cubic ZnTe(110) (space group F4̄3m, #216), 10.6 Å thick | GGA-PBE | electron affinity: 2.79 eV [lab value: ZnTe (F-43m): electron affinity = 3.5 eV (approximate value)]
trigonal NbSSe (space group P3̄m1, #164), 2D sheet, 4-layer stack | GGA-PBE | density of states N(E) averaged over approximately EF ± 0.2 eV: 0.870 states/eV per atom
AlMn₂B₂ MAB phase, iron on the manganese site, 1 of 10 replaced | GGA-PBE | lattice parameter a: 2.891 Å | cell parameter along the b axis: 11.07 Å | lattice constant c: 2.843 Å | mean distance between the dopant and its 6 nearest neighbours: 2.136 Å | relative change in mean atomic volume: 0.360 %
orthorhombic Sb₂S₃ (space group Pnma, #62), 2D sheet, 1L nanosheet | PET-OMAD-S+D3(BJ) (machine-learned potential) | energy of cleavage: 0.82 J/m^2
trigonal Cd₂MgO₃(101̄0) (space group P3̄m1, #164), 8.4 Å thick | GGA-PBE | specific surface energy: 1.63 J/m^2
PbFBr (space group P4/nmm), S substituting for Br, 1 in 8 | GGA-PBEsol | lattice parameter a: 4.120 Å | lattice constant c: 7.564 Å | mean distance between the dopant and its 13 nearest neighbours: 3.344 Å | relative change in mean atomic volume: -0.858 %
monoclinic AlScO₃ (space group C2/m, #12) | GGA-PBEsol | lattice parameter a: 12.59 Å | cell parameter along the b axis: 3.116 Å | lattice constant c: 5.840 Å | crystal density: 3.551 g/cm^3 | avg. NN distance rNN: 1.829 Å | β (conventional cell): 101.8 degrees [lab value: AlScO3 (perovskite, Pnma): density = 4.28 g/cm³]
trigonal SiGe₅C₆ (space group P31m, #157) | GFN1-xTB (tight binding) | volume: 12.7 Å3/atom
Sn2Si4C3Ge3 (space group Cm) | r²SCAN | lattice parameter a: 19.10 Å | cell parameter along the b axis: 3.569 Å | lattice constant c: 6.021 Å | crystal density: 4.886 g/cm^3 | avg. NN distance rNN: 2.087 Å | β (conventional cell): 91.20 degrees
cubic ReSTe(001) (space group F4̄3m, #216), 15.1 Å thick | GGA-PBEsol | work function Φ: 4.77 eV
monoclinic Sn₃GeSi₂N₈ (space group Pm, #6), boron on the silicon site (site 1 of 2), 1 of 4 replaced | DFT-LDA | lattice parameter a: 8.096 Å | cell parameter along the b axis: 3.199 Å | lattice constant c: 8.199 Å | mean distance between the dopant and its 4 nearest neighbours: 1.780 Å | relative change in mean atomic volume: 0.389 %
monoclinic TiSiN₂O (space group Cc, #9) | GGA-PBEsol | ΔEf: -1.72 eV/atom
β-Si3N4 (space group P63/m), (0001) surface, 4.4 Å film | PET-OMAD-S+D3(BJ) (machine-learned potential) | specific surface energy: 3.30 J/m^2 [lab value: Si3N4 (phase not stated): mean surface energy = 1.8 J/m² (clean powder)]
orthorhombic Al₈Sb₃As₃Bi₂ (space group Fmm2, #42) | GGA-PBE | volume: 28.2 Å3/atom
rhombohedral Sn₄S₅Se₃ (space group R3m, #160), neutral selenium-on-sulfur antisite (site 3 of 3), 24 atoms/cell | r²SCAN | computed widest gap in the density of states around EF: 0.946 eV | computed HOMO-LUMO gap: 0.946 eV [lab value: undoped SnS1.25Se0.75 (alloy, P-3m1): optical gap = 1.71 eV (300 K, piezoreflectance)]
cubic Ta₄GaSe₈ (space group F4̄3m, #216), niobium on the tantalum site, 25% Nb-doped | r²SCAN (remark: doubtful) | density of states N(E) averaged over approximately EF ± 0.4 eV: 0.369 states/eV per atom
CuAu-I ordered GaInAs₂, titanium on the gallium site, 1 of 8 replaced | GGA-PBEsol | total spin magnetic moment of the cell: 0.926 μ_B | largest on-site spin moment: 0.609 μ_B
trigonal MoTaSe₂Te₂ (space group P3m1, #156), iodine on the tellurium site (next to 3 Ta), 1 of 8 replaced | r²SCAN+D3(BJ) | density of states N(E) averaged over approximately EF ± 0.4 eV: 0.243 states/eV per atom
orthorhombic SiO₂(010) (space group Pna2₁, #33), 7.1 Å thick | GGA-PBE | electron affinity: 4.33 eV [lab value: SiO2 (amorphous): electron affinity = 0.9 eV (298 K)]
NaLi3Cr2O8 (space group C2/m) | GGA-PBEsol | average distance between Na and its 4 nearest neighbours: 2.338 Å | average distance between Li and its 4 nearest neighbours: 2.064 Å
rhombohedral CdGeO₃ (space group R3̄c, #167), gallium on the germanium site, 1 of 8 replaced | r²SCAN | substitution energy: 0.98 eV
TaVC2 (space group P4/mmm), (110) surface, 4.4 Å film | GGA-PBEsol | density of states N(E) averaged over approximately EF ± 0.2 eV: 0.450 states/eV per atom
trigonal PdCuAgCo (space group P3m1, #156) | MS2 (remark: doubtful: it includes the strain energy of another functional's geometry) | ΔEf: 0.22 eV/atom
rhombohedral GeBiSbTe₄ (space group R3m, #160), gallium on the germanium site, 1 of 4 replaced | rev-vdW-DF2 | computed HOMO-LUMO gap: 0.000 eV
orthorhombic TiSe(001) (space group Pnma, #62), 6.3 Å thick | GGA-PBE | work function Φ: 3.99 eV
orthorhombic NbScSi₂(100) (space group Pmn2₁, #31), 7.4 Å thick | WC | computed band-gap energy: 0.00 eV
trigonal GaInP₂ (space group P3m1, #156), neutral gallium-on-indium antisite, 36 atoms/cell | r²SCAN | mean outward displacement of first-shell atoms from the defect site: -0.138 Å | maximum host-atom displacement: 0.147 Å
matlockite-type SrFBr (space group P4/nmm), (100) surface, 10.4 Å film | GGA-PBE | computed band-gap energy: 4.17 eV
NaO2 (space group Pnnm) | revPBE | density of states N(E) averaged over approximately EF ± 0.2 eV: 1.093 states/eV per atom
D03-ordered AlFe₃, tin on the aluminum site, 1 of 8 replaced | PET-OMat-S (machine-learned potential) | substitution energy: 1.15 eV
rhombohedral Ta₂BP(112̄0) (space group R3̄m, #166), 8.3 Å thick | r²SCAN | work function Φ: 4.39 eV
CsCl-type CsH (space group Pm3̄m, #221) | GGA-PBE | ΔEf: -0.11 eV/atom [lab value: CsH (cubic, Fm-3m): formation enthalpy = -50 kJ/mol]